Relaxed structures from a DFT study of Be on W's site in WO3 (P21/c)

They can include metastable forms and reference structures, such as a clean host or a free molecule. Learned potentials proposed many of the starting structures, and made any amorphous part.

A periodic cell (BeO120W39, charge +1, atomic moments summing to 0.9 μB), relaxed in r2SCAN with forces of up to 0.11 eV/Å left:
160
Lattice="5.0934 -10.3897 7.7434 -10.3788 -5.1948 -7.7494 5.4774 -10.3897 -7.7316" pbc="T T T"
O -3.973 -15.911 -14.468
Be -3.455 -13.832 -13.084
O -3.66 -14.604 -11.684
O -1.017 -16.513 -11.587
O -6.24 -11.412 -11.58
O 0.046 -18.402 -9.954
W -3.705 -14.199 -9.968
W 1.551 -14.223 -9.957
O -2.549 -12.804 -9.97
O -2.558 -18.01 -9.93
O -5.234 -13.205 -9.919
O 0.042 -13.197 -9.929
O -2.208 -20.622 -9.463
O -4.813 -15.799 -9.451
O -7.499 -10.223 -9.48
W -1.047 -22.006 -9.395
W -1.051 -16.814 -9.411
O 0.474 -15.807 -9.43
O -2.211 -15.415 -9.437
W -6.329 -11.611 -9.422
W -1.027 -11.599 -9.399
O -4.813 -10.599 -9.413
O 0.489 -10.595 -9.373
O -2.218 -10.216 -9.412
O 1.521 -19.164 -7.787
O 1.522 -13.984 -7.794
O -3.735 -13.949 -7.843
O -3.749 -8.757 -7.76
O -1.131 -22.397 -7.682
O -1.105 -17.238 -7.708
O 4.128 -12.079 -7.708
O -6.417 -11.995 -7.709
O -1.089 -12.047 -7.7
O -6.421 -6.753 -7.662
O -8.465 -4.649 -6.492
O 5.238 -10.246 -6.188
O -0.048 -20.593 -6.061
W 1.463 -19.57 -6.078
O -2.67 -15.79 -6.087
O 2.62 -15.808 -6.078
O -0.096 -15.408 -6.088
O 5.26 -15.397 -6.061
W -3.818 -14.38 -6.149
W 1.438 -14.448 -6.101
O -2.62 -10.622 -6.103
O 2.669 -10.579 -6.059
W -3.749 -9.243 -6.071
W 1.47 -9.16 -6.068
O 2.646 -20.942 -6.029
O -5.302 -10.19 -6.045
O -0.017 -10.228 -6.042
O 0.421 -23.217 -5.587
O -2.32 -18.39 -5.557
O 0.365 -17.984 -5.557
O -2.292 -13.207 -5.584
O -4.894 -12.793 -5.625
O 5.581 -12.822 -5.561
O 2.988 -8.003 -5.551
O -7.688 -7.749 -5.649
O 0.36 -7.605 -5.563
W -1.06 -22.235 -5.545
O 2.986 -18.37 -5.543
W -1.169 -16.997 -5.531
W 4.16 -16.99 -5.526
O 2.929 -13.254 -5.493
O 0.4 -12.825 -5.546
W 4.034 -11.855 -5.518
W -6.413 -11.774 -5.539
W -1.108 -11.829 -5.529
O -2.308 -7.991 -5.545
O -4.88 -7.613 -5.454
W -6.294 -6.584 -5.543
W -1.153 -6.572 -5.54
O 3.012 -23.469 -5.373
O -3.895 -14.637 -4.004
O 1.395 -19.8 -3.899
O 1.381 -14.669 -3.926
O 6.728 -14.585 -3.924
O -3.826 -9.471 -3.919
O 1.425 -9.44 -3.917
O -3.887 -4.248 -3.933
O 4.18 -21.655 -3.783
O -1.227 -16.57 -3.823
O 4.091 -16.561 -3.823
O -6.416 -11.424 -3.815
O -1.22 -11.424 -3.823
O 4.063 -11.364 -3.832
O -1.201 -6.172 -3.833
W -3.923 -14.284 -2.309
W 1.374 -19.406 -2.19
W 6.653 -19.403 -2.212
O 5.131 -18.399 -2.174
O -2.761 -18.012 -2.183
O 2.529 -18.012 -2.188
O 7.834 -18.026 -2.187
W 1.369 -14.213 -2.23
W 6.653 -14.203 -2.209
O -0.166 -13.218 -2.179
O 5.13 -13.206 -2.188
O 2.526 -12.829 -2.22
W -3.911 -9.028 -2.216
W 1.373 -9.014 -2.21
O -0.154 -8.014 -2.19
O -2.746 -7.64 -2.192
O 2.537 -7.629 -2.207
W 1.364 -3.828 -2.218
O -0.155 -2.813 -2.188
O -2.753 -2.438 -2.223
O -0.167 -18.387 -2.121
O -5.41 -13.255 -2.066
O -2.789 -12.887 -2.098
O 8.165 -20.622 -1.684
W -1.247 -16.816 -1.655
W 4.046 -16.803 -1.662
O 0.244 -15.791 -1.682
O 5.564 -15.8 -1.692
O -2.459 -15.426 -1.68
O 2.861 -15.424 -1.691
W 4.052 -11.609 -1.67
O -5.004 -10.614 -1.674
O 0.263 -10.613 -1.677
O -2.419 -10.254 -1.684
O 2.871 -10.233 -1.692
W -1.238 -6.425 -1.664
O 0.28 -5.416 -1.695
O -2.409 -5.036 -1.702
O -5.006 -15.792 -1.648
W -1.237 -11.633 -1.634
O 6.63 -14.005 -0.053
O 1.36 -8.758 -0.065
O 1.328 -3.591 -0.06
O 6.626 -19.152 -0.03
O 3.978 -17.213 0.047
O 1.32 -13.972 -0.05
O 3.978 -12.036 0.032
O -1.289 -6.835 0.042
O -1.295 -12.028 0.075
O -0.236 -10.15 1.645
O 5.04 -10.197 1.63
W 1.289 -9.181 1.64
O 2.379 -15.79 1.698
O 7.713 -15.796 1.717
O 5.006 -15.387 1.682
O -0.344 -15.333 1.663
W 6.572 -14.425 1.657
W 1.272 -14.344 1.661
O 2.45 -10.572 1.684
O 2.504 -5.291 1.739
W 1.27 -3.958 1.658
O 2.787 -13.191 2.165
O 0.216 -12.766 2.179
O 5.471 -12.793 2.163
W 3.972 -11.787 2.192
O 2.788 -7.947 2.186
O 0.204 -7.588 2.185
W -1.311 -11.746 2.253
O 6.495 -14.612 3.814
O 1.229 -9.429 3.818
O 3.922 -11.375 3.903
W 3.832 -11.637 6.071

A periodic cell (BeO120W39, charge -4), relaxed in r2SCAN with forces of up to 0.21 eV/Å left:
160
Lattice="5.0934 -10.3897 7.7434 -10.3788 -5.1948 -7.7494 5.4774 -10.3897 -7.7316" pbc="T T T"
Be -3.673 -14.733 -14.248
O -1.11 -16.503 -11.554
O -6.288 -11.394 -11.523
O -3.687 -14.722 -11.428
O -0.01 -18.393 -9.932
O -2.614 -17.958 -9.909
W 1.517 -14.188 -9.922
O -0.019 -13.214 -9.874
W -3.761 -14.203 -9.809
O -5.318 -13.212 -9.83
O -2.619 -12.764 -9.83
W -1.089 -21.972 -9.4
O -2.238 -20.553 -9.402
W -1.078 -16.782 -9.391
O 0.469 -15.816 -9.428
W -6.341 -11.594 -9.402
W -1.099 -11.593 -9.399
O -4.81 -10.599 -9.405
O -7.506 -10.178 -9.427
O -2.212 -10.157 -9.414
O -4.841 -15.81 -9.263
O -2.203 -15.373 -9.282
O 1.479 -19.161 -7.773
O 1.513 -13.96 -7.778
O -3.797 -8.733 -7.789
O -1.127 -22.381 -7.692
O -1.087 -17.239 -7.691
O -6.419 -11.973 -7.678
O -1.147 -11.968 -7.677
O 4.168 -11.987 -7.683
O -6.429 -6.796 -7.705
O -3.791 -13.95 -7.604
W 1.434 -19.578 -6.06
W 1.462 -9.156 -6.053
O -8.018 -5.387 -6.084
O -5.366 -4.989 -6.051
O 2.579 -20.989 -6.037
O -0.096 -20.563 -6.029
O -2.693 -15.799 -5.984
O 2.582 -15.761 -5.993
O -0.069 -15.395 -6.006
O 5.194 -15.367 -6.02
W 1.548 -14.173 -6.026
O 2.625 -10.573 -6.024
O -2.664 -10.519 -5.982
O -5.341 -10.176 -6.044
O -0.038 -10.179 -6.026
O 5.308 -10.183 -6.039
W -3.94 -9.001 -6.049
W -3.853 -14.408 -5.885
O 0.362 -23.174 -5.552
O -2.328 -18.347 -5.599
O 2.967 -13.136 -5.591
O 0.311 -12.776 -5.598
O -7.62 -7.993 -5.55
O -2.324 -7.921 -5.571
O -4.975 -7.561 -5.598
O 0.351 -7.577 -5.554
W -6.672 -6.423 -5.569
O 2.992 -23.629 -5.547
W -1.072 -22.229 -5.506
O 2.958 -18.388 -5.549
O 0.375 -18.003 -5.533
W -1.073 -16.877 -5.54
W 4.058 -16.934 -5.523
O -2.329 -13.158 -5.469
O -4.952 -12.756 -5.469
O 5.628 -12.793 -5.529
W -6.457 -11.763 -5.515
W -1.278 -11.689 -5.521
W 4.284 -11.548 -5.546
O 2.952 -7.99 -5.543
W -1.138 -6.511 -5.521
O 1.414 -19.811 -3.892
O 1.385 -14.574 -3.901
O 6.687 -14.597 -3.885
O -3.875 -9.376 -3.906
O 1.401 -9.393 -3.886
O -3.914 -4.2 -3.903
O 4.025 -21.8 -3.786
O -1.175 -16.589 -3.806
O 4.045 -16.571 -3.797
O -3.892 -14.596 -3.841
O -6.559 -11.3 -3.812
O -1.199 -11.319 -3.793
O 4.123 -11.297 -3.796
O -1.214 -6.161 -3.792
W 1.341 -19.382 -2.184
W 6.62 -19.394 -2.174
O -0.198 -18.417 -2.178
O -2.807 -17.967 -2.164
O 2.482 -17.962 -2.165
W 1.333 -14.18 -2.188
W 6.62 -14.177 -2.177
O -5.519 -13.155 -2.217
O -0.205 -13.199 -2.152
O 5.08 -13.189 -2.167
O 2.478 -12.773 -2.188
O -2.796 -12.716 -2.192
W -3.955 -8.987 -2.196
W 1.337 -8.981 -2.175
O -0.212 -8.009 -2.163
O -2.811 -7.573 -2.156
O 2.471 -7.57 -2.15
W 1.349 -3.798 -2.187
O -0.213 -2.841 -2.171
O -2.82 -2.398 -2.171
O 5.083 -18.397 -2.137
O 7.756 -17.965 -2.145
W -3.961 -14.107 -2.027
O -5.035 -15.841 -1.765
O -2.355 -15.373 -1.752
O 5.55 -20.994 -1.69
O 8.147 -20.577 -1.683
W -1.256 -16.772 -1.676
W 4.018 -16.78 -1.656
O 0.305 -15.813 -1.683
O 5.553 -15.793 -1.693
O 2.88 -15.365 -1.693
W -1.267 -11.572 -1.658
O -5.025 -10.587 -1.695
O 0.279 -10.597 -1.664
O -2.409 -10.157 -1.669
O 2.869 -10.177 -1.681
W -1.268 -6.39 -1.662
O 0.274 -5.417 -1.675
O -2.411 -4.982 -1.695
W 4.013 -11.587 -1.64
O -3.989 -14.103 -0.188
O 1.306 -13.96 -0.051
O 6.603 -19.159 -0.03
O 6.571 -13.944 -0.05
O 1.294 -8.749 -0.047
O 1.281 -3.56 -0.04
O 3.968 -17.158 0.059
O -1.333 -11.987 0.051
O 3.882 -12.027 0.061
O -1.348 -6.787 0.051
O 7.679 -15.768 1.673
O 2.411 -15.74 1.72
W 1.226 -14.346 1.67
W 6.629 -14.337 1.677
O 2.38 -10.548 1.716
O -0.291 -10.151 1.693
W 1.19 -9.165 1.672
O 2.397 -5.363 1.68
W 1.242 -3.971 1.676
O 5.022 -15.346 1.757
O 4.969 -10.177 1.756
O 2.741 -13.178 2.199
O 0.184 -12.763 2.16
O 5.412 -12.758 2.19
W -1.45 -11.872 2.22
W 3.9 -11.772 2.221
O 2.754 -7.943 2.203
O 0.135 -7.549 2.162
O 6.516 -14.581 3.846
O 1.191 -9.373 3.838
O 3.81 -11.389 3.938
W 3.835 -11.599 6.069

A periodic cell (BeO48W15, charge -4), relaxed in r2SCAN with forces of up to 0.60 eV/Å left:
64
Lattice="0 -10.3897 0 10.5708 0 0.0118 5.0934 -5.1948 7.7434" pbc="T T T"
O 4.013 -6.847 0.008
O 9.301 -1.669 0.039
O 3.912 -1.625 0.037
O 6.576 -3.674 0.058
Be 1.338 -8.631 1.377
O 7.669 -10.645 1.643
O 2.434 -5.36 1.624
O 2.421 -10.545 1.708
O 5.05 -10.23 1.683
O 10.265 -10.22 1.694
W 6.58 -9.207 1.663
O 10.335 -5.013 1.7
W 1.284 -3.975 1.651
O 7.737 -5.427 1.818
O 5.043 -5.1 1.804
W 6.553 -3.84 1.839
O 2.699 -7.918 1.997
O 10.699 -7.622 1.986
W 3.723 -11.608 2.169
W 9.364 -11.624 2.187
O 8.043 -8.064 2.188
W 3.941 -6.62 2.195
W 9.223 -6.592 2.179
O 2.733 -2.807 2.209
O 8.047 -2.787 2.187
O 5.373 -2.447 2.156
O 10.748 -2.442 2.237
O 5.421 -7.696 2.25
O 6.525 -9.501 3.85
O 3.83 -11.307 3.934
O 9.19 -11.312 3.946
O 3.778 -6.269 3.939
O 9.273 -6.292 3.935
O 11.805 -4.299 3.853
O 6.51 -4.181 3.934
O 11.791 -9.418 3.96
O 10.168 -13.277 5.543
O 4.829 -13.23 5.529
O 12.823 -12.785 5.534
O 7.579 -12.736 5.549
W 6.451 -9.029 5.546
O 4.88 -8.084 5.535
O 7.552 -7.598 5.523
W 11.733 -3.836 5.55
W 11.732 -9.066 5.633
W 6.441 -14.19 5.735
O 10.133 -8.092 5.678
O 12.822 -7.581 5.683
W 9.106 -11.634 6.037
W 14.433 -11.64 6.037
O 5.344 -5.474 6.01
O 8.004 -5.041 5.993
O 10.668 -10.682 6.072
O 5.39 -10.645 6.079
O 7.985 -10.179 6.094
O 13.27 -10.208 6.086
W 9.153 -6.455 6.059
W 14.388 -6.453 6.064
O 10.675 -5.455 6.091
O 13.264 -4.998 6.09
O 6.406 -13.966 7.57
O 11.678 -13.961 7.689
O 14.292 -12.037 7.748
O 6.382 -8.745 7.673

A periodic cell (BeO120W39, charge -4), relaxed in r2SCAN with forces of up to 0.24 eV/Å left:
160
Lattice="5.0934 -10.3897 7.7434 -10.3788 -5.1948 -7.7494 5.4774 -10.3897 -7.7316" pbc="T T T"
O -5.064 -15.293 -13.735
O -6.214 -11.463 -11.556
O -1.122 -16.471 -11.519
O -3.675 -14.676 -11.389
O -0.01 -18.39 -9.931
O -2.619 -17.939 -9.884
W 1.533 -14.177 -9.916
O -0.012 -13.21 -9.878
W -3.752 -14.196 -9.753
O -5.322 -13.221 -9.78
O -2.625 -12.748 -9.788
O -7.49 -10.174 -9.478
W -1.077 -21.962 -9.422
O -2.219 -20.537 -9.419
W -1.068 -16.765 -9.386
O 0.482 -15.806 -9.414
W -6.331 -11.596 -9.401
W -1.093 -11.588 -9.397
O -4.805 -10.599 -9.415
O -2.2 -10.148 -9.422
O -2.187 -15.355 -9.251
O -4.823 -15.817 -9.237
O 1.469 -19.142 -7.776
O 1.546 -13.941 -7.777
O -3.808 -8.728 -7.79
O -1.129 -22.374 -7.711
O -1.082 -17.234 -7.685
O -1.121 -11.957 -7.675
O -6.425 -11.938 -7.676
O 4.196 -11.932 -7.673
O -6.459 -6.756 -7.693
O -3.781 -13.953 -7.568
Be 1.5 -24.414 -6.278
O 2.581 -20.965 -6.065
W 1.43 -19.561 -6.063
W 1.466 -9.184 -6.056
O -5.368 -4.986 -6.05
O -0.086 -20.583 -6.039
O -2.695 -15.827 -5.976
O 2.603 -15.758 -5.988
O -0.044 -15.388 -6
O 5.222 -15.364 -6.019
W 1.584 -14.093 -6.014
O 2.638 -10.579 -6.008
O -2.669 -10.548 -5.984
O -5.319 -10.17 -6.01
O -0.029 -10.192 -6.035
W -3.951 -8.934 -6.037
O -8.027 -5.287 -6.01
W -3.86 -14.422 -5.836
O 2.875 -23.585 -5.684
O 0.403 -23.229 -5.676
O -2.335 -18.369 -5.592
O 3.024 -13.129 -5.594
O 0.349 -12.776 -5.609
O 5.681 -12.75 -5.558
O -7.614 -7.96 -5.551
O 2.992 -8.01 -5.562
O -2.31 -7.947 -5.599
O 0.378 -7.594 -5.551
O -4.965 -7.527 -5.604
W -1.057 -22.25 -5.544
O 2.945 -18.377 -5.545
O 0.344 -18.013 -5.525
W 4.033 -16.906 -5.529
W -1.05 -16.815 -5.547
O -2.288 -13.187 -5.467
O -4.954 -12.761 -5.476
W -6.45 -11.749 -5.52
W -1.319 -11.675 -5.536
W 4.352 -11.478 -5.538
W -1.094 -6.513 -5.533
W -6.732 -6.35 -5.55
O 1.409 -19.803 -3.89
O -3.884 -14.569 -3.851
O 1.416 -14.566 -3.904
O 6.69 -14.562 -3.879
O -3.862 -9.354 -3.908
O 1.416 -9.382 -3.894
O -3.908 -4.203 -3.897
O 3.97 -21.848 -3.818
O -1.179 -16.565 -3.808
O 4.058 -16.563 -3.798
O -6.556 -11.307 -3.808
O -1.189 -11.31 -3.808
O 4.174 -11.285 -3.772
O -1.211 -6.184 -3.801
W 1.341 -19.37 -2.182
W 6.628 -19.384 -2.18
O -0.199 -18.403 -2.167
O -2.8 -17.957 -2.173
O 2.482 -17.954 -2.168
W 1.341 -14.174 -2.19
W 6.63 -14.169 -2.165
O -5.52 -13.158 -2.225
O -0.198 -13.198 -2.17
O 2.477 -12.763 -2.178
O -2.786 -12.702 -2.223
W -3.951 -8.972 -2.196
W 1.346 -8.981 -2.179
O -0.206 -8.009 -2.164
O -2.812 -7.557 -2.153
O 2.474 -7.561 -2.15
W 1.356 -3.793 -2.184
O -2.805 -2.383 -2.169
O 5.083 -18.399 -2.136
O 7.751 -17.951 -2.147
O 5.082 -13.194 -2.132
O -0.199 -2.822 -2.15
W -3.953 -14.086 -1.977
O 5.556 -20.999 -1.723
O 8.162 -20.561 -1.696
W -1.264 -16.759 -1.666
W 4.029 -16.775 -1.662
O -5.017 -15.806 -1.74
O 0.298 -15.803 -1.683
O 5.565 -15.796 -1.696
O -2.367 -15.355 -1.736
O 2.889 -15.359 -1.685
W -1.26 -11.563 -1.688
O -5.01 -10.587 -1.703
O 0.295 -10.6 -1.691
O 2.884 -10.161 -1.692
O -2.395 -10.142 -1.68
W -1.259 -6.387 -1.669
O 0.284 -5.411 -1.68
O -2.394 -4.969 -1.707
W 4.024 -11.577 -1.637
O -3.973 -13.955 -0.166
O 1.313 -3.564 -0.05
O 6.611 -19.181 -0.034
O 1.303 -13.963 -0.042
O 6.601 -13.987 -0.029
O -1.323 -11.982 0.022
O 1.279 -8.777 -0.049
O -1.344 -6.781 0.043
O 3.979 -17.165 0.052
O 3.866 -12.013 0.065
O 2.412 -15.759 1.712
O 7.701 -15.811 1.721
W 1.241 -14.375 1.674
W 6.684 -14.335 1.705
O 2.383 -10.534 1.738
O -0.3 -10.193 1.714
W 1.175 -9.154 1.678
O 2.423 -5.332 1.704
W 1.253 -3.946 1.675
O 5.025 -15.383 1.76
O 4.977 -10.2 1.758
O 0.12 -7.569 2.142
O 2.701 -13.161 2.215
O 0.118 -12.803 2.17
O 5.382 -12.801 2.173
W -1.452 -11.864 2.184
W 3.895 -11.777 2.222
O 2.746 -7.927 2.176
O 6.496 -14.577 3.846
O 1.196 -9.358 3.834
O 3.842 -11.389 3.941
W 3.854 -11.578 6.074

A periodic cell (BeO48W15, charge -4), relaxed in r2SCAN with forces of up to 0.51 eV/Å left:
64
Lattice="0 -10.3897 0 10.5708 0 0.0118 5.0934 -5.1948 7.7434" pbc="T T T"
O 9.21 -6.838 0.03
O 6.488 -3.585 0.044
O 9.281 -1.628 0.039
Be 1.884 -9.142 1.248
O 2.485 -10.53 1.603
O 7.673 -10.58 1.665
O 5.04 -10.188 1.682
O 10.309 -10.206 1.707
W 6.517 -9.146 1.657
O 2.354 -5.377 1.675
O 7.637 -5.382 1.723
O 10.252 -4.981 1.661
W 1.197 -3.958 1.652
O 4.965 -5.02 1.806
W 6.596 -3.896 1.81
O 2.807 -7.988 1.962
W 3.769 -11.692 2.194
W 9.323 -11.549 2.168
O 8.054 -8.037 2.189
O 5.46 -7.605 2.192
O 10.728 -7.532 2.165
W 3.899 -6.564 2.171
W 9.257 -6.631 2.198
O 2.673 -2.787 2.21
O 7.983 -2.746 2.174
O 5.303 -2.366 2.183
O 10.681 -2.445 2.202
O 6.503 -9.461 3.836
O 11.766 -4.273 3.844
O 3.766 -11.29 3.941
O 9.19 -11.293 3.937
O 3.765 -6.286 3.924
O 9.162 -6.189 3.929
O 6.49 -4.155 3.917
O 11.846 -9.45 3.998
O 4.793 -13.204 5.54
O 12.797 -12.75 5.538
O 7.543 -12.686 5.535
O 10.086 -8.055 5.55
O 7.511 -7.564 5.525
O 10.166 -13.263 5.568
W 6.544 -9.088 5.554
W 11.66 -8.989 5.635
O 4.869 -8.086 5.577
W 11.827 -3.899 5.562
W 6.374 -14.113 5.708
O 12.793 -7.538 5.69
W 9.179 -11.728 6.004
O 7.974 -10.17 6.036
W 14.461 -6.551 6.039
W 9.097 -6.389 6.033
O 5.32 -5.45 5.983
O 7.985 -4.991 5.993
O 13.265 -4.985 6.024
W 14.357 -11.57 6.068
O 5.345 -10.627 6.054
O 10.639 -10.638 6.084
O 10.655 -5.432 6.07
O 13.237 -10.161 6.174
O 6.47 -14.019 7.551
O 11.673 -13.947 7.673
O 9.082 -12.002 7.739
O 6.369 -8.758 7.672
O 9.008 -6.83 7.741

A periodic cell (BeO120W39, charge -4), relaxed in r2SCAN with forces of up to 0.11 eV/Å left:
160
Lattice="5.0934 -10.3897 7.7434 -10.3788 -5.1948 -7.7494 5.4774 -10.3897 -7.7316" pbc="T T T"
O -1.068 -16.543 -11.549
O -6.315 -11.406 -11.522
O -3.639 -14.713 -11.438
O 0.005 -18.416 -9.933
O -2.595 -17.973 -9.914
W 1.548 -14.201 -9.925
O 0.003 -13.23 -9.893
W -3.748 -14.224 -9.812
O -5.3 -13.223 -9.845
O -2.601 -12.78 -9.812
W -1.068 -21.987 -9.394
O -2.212 -20.568 -9.4
W -1.055 -16.793 -9.396
O 0.491 -15.832 -9.438
W -6.328 -11.61 -9.409
W -1.085 -11.622 -9.406
O -4.794 -10.619 -9.424
O -7.49 -10.189 -9.425
O -2.188 -10.179 -9.437
O -4.813 -15.825 -9.275
O -2.179 -15.386 -9.29
O 1.49 -19.17 -7.782
O 1.521 -13.977 -7.79
O -3.783 -8.767 -7.803
O -1.101 -22.392 -7.684
O -1.07 -17.25 -7.695
O -6.399 -11.981 -7.685
O -1.112 -11.967 -7.682
O 4.186 -11.998 -7.673
O -6.393 -6.831 -7.712
O -3.777 -13.963 -7.602
O 2.584 -21.005 -6.063
W 1.437 -19.589 -6.069
W 1.49 -9.185 -6.061
W -3.896 -9.045 -6.062
O -7.915 -5.373 -6.089
O -0.096 -20.568 -6.029
O -2.678 -15.81 -5.981
O 2.582 -15.802 -6.028
O -0.072 -15.403 -6.006
O 5.201 -15.4 -6.038
W 1.579 -14.209 -6.037
O 2.606 -10.624 -6.017
O -2.649 -10.53 -6.006
O -5.331 -10.189 -6.034
O -0.04 -10.17 -6.028
O 5.263 -10.16 -5.995
O -5.318 -5.011 -6.045
W -3.84 -14.415 -5.878
O 2.985 -23.649 -5.712
O -2.312 -18.37 -5.6
O 2.97 -13.185 -5.597
O 0.317 -12.789 -5.6
O 2.991 -8.033 -5.566
O -2.297 -7.936 -5.588
O -4.929 -7.577 -5.607
O 0.389 -7.587 -5.559
W -6.617 -6.482 -5.561
O 0.402 -23.138 -5.506
W -1.06 -22.243 -5.503
O 2.971 -18.414 -5.549
O 0.391 -18.01 -5.538
W 4.071 -16.963 -5.532
W -1.058 -16.88 -5.543
O -2.328 -13.145 -5.477
O -4.957 -12.773 -5.478
O 5.659 -12.811 -5.535
W -6.457 -11.769 -5.522
W -1.232 -11.71 -5.529
W 4.321 -11.524 -5.54
O -7.599 -8.014 -5.548
W -1.098 -6.532 -5.532
O 1.435 -19.83 -3.905
O 1.415 -14.602 -3.907
O 6.697 -14.616 -3.884
O -3.853 -9.391 -3.911
O 1.429 -9.399 -3.897
O -3.876 -4.217 -3.908
O 3.985 -21.869 -3.833
O -1.156 -16.605 -3.807
O 4.054 -16.579 -3.811
O -3.859 -14.596 -3.845
O -6.554 -11.337 -3.809
O -1.167 -11.309 -3.807
O 4.137 -11.321 -3.771
O -1.197 -6.18 -3.803
W 1.362 -19.402 -2.197
W 6.643 -19.413 -2.18
O -0.175 -18.437 -2.194
O 5.109 -18.413 -2.154
O -2.782 -17.987 -2.168
O 2.502 -17.982 -2.17
W 1.35 -14.197 -2.196
W 6.641 -14.19 -2.176
O -5.49 -13.179 -2.187
O -0.181 -13.215 -2.176
O 5.101 -13.211 -2.158
O 2.495 -12.79 -2.181
O -2.759 -12.718 -2.25
W -3.939 -8.999 -2.202
W 1.352 -9.004 -2.184
O -0.196 -8.027 -2.179
O -2.796 -7.582 -2.17
W 1.373 -3.815 -2.187
O -0.186 -2.844 -2.162
O -2.793 -2.409 -2.174
O 7.779 -17.985 -2.137
O 2.482 -7.588 -2.133
W -3.925 -14.115 -2.019
O -2.332 -15.396 -1.754
O 5.561 -21.019 -1.74
O 8.166 -20.596 -1.681
W -1.229 -16.793 -1.679
W 4.04 -16.796 -1.665
O -5.01 -15.825 -1.722
O 0.331 -15.832 -1.681
O 5.577 -15.815 -1.695
O 2.907 -15.381 -1.69
W -1.254 -11.581 -1.694
W 4.032 -11.597 -1.654
O -5.001 -10.608 -1.704
O 0.31 -10.618 -1.693
O -2.381 -10.159 -1.677
O 2.891 -10.182 -1.68
W -1.248 -6.412 -1.671
O 0.29 -5.433 -1.68
O -2.39 -4.999 -1.697
O -3.834 -14.025 -0.189
O 1.323 -13.971 -0.053
O 6.614 -19.196 -0.042
O 3.995 -17.185 0.048
O 6.593 -13.961 -0.05
O -1.299 -11.996 0.018
O 1.279 -8.786 -0.043
O -1.327 -6.823 0.04
O 1.298 -3.579 -0.04
O 3.912 -12.031 0.054
Be -3.417 -14.344 1.274
O 2.445 -15.757 1.694
O 7.688 -15.797 1.669
O 5.04 -15.36 1.746
W 1.266 -14.377 1.665
W 6.66 -14.352 1.678
O 2.39 -10.57 1.706
O -0.289 -10.2 1.72
W 1.212 -9.189 1.676
O 2.405 -5.373 1.694
W 1.231 -3.978 1.676
O 4.981 -10.19 1.76
O 2.755 -13.18 2.203
O 0.173 -12.786 2.163
O 5.432 -12.779 2.197
W -1.413 -11.863 2.173
W 3.932 -11.786 2.224
O 2.752 -7.963 2.174
O 0.138 -7.586 2.167
O 6.527 -14.6 3.845
O 1.228 -9.388 3.831
O 3.845 -11.397 3.942
W 3.868 -11.607 6.083
